Simulation summary

1. SiCl₃ (space group R3̄, No. 148): HSE06+D3 volume 31 Å³/atom
2. W2MoCo2Si4 (space group P3m1): r2SCAN volume 15 Å³/atom
3. Lu₃NbO₇ (space group Pnma, No. 62): DD-r2SCANH calculated energy gap 5.0 eV [measured: Lu3NbO7 (alloy, Fm-3m): band gap = 3.8 eV (absorption edge in optical transmission)]
4. C₄H₄O₂ (space group P1̄, No. 2): r2SCAN+D3(BJ) calculated minimum direct energy gap 4.276 eV
5. La4Pd3Rh (space group P-1), -1% biaxial strain in the (001) plane: HSE06 density of electronic states g(E) within roughly 0.4 eV on either side of the Fermi level 0.571 states/eV per atom, strain energy 1.483 meV/atom, average in-plane normal stress (+ tensile, − compressive) -0.951 GPa
6. ZnPb3Se2Te2 (space group R3m): PET-MAD-S 1.6 (machine-learned potential) E_form -0.5 eV atom⁻¹
7. CBrN (space group I4mm, No. 107), at a pressure of 2 GPa: rev-vdW-DF2 optical transition energy (median) 7.717 eV
8. SrO₆Br₂ (space group C2/c, No. 15): AM05 (remark: doubtful) me* 1.21 m_e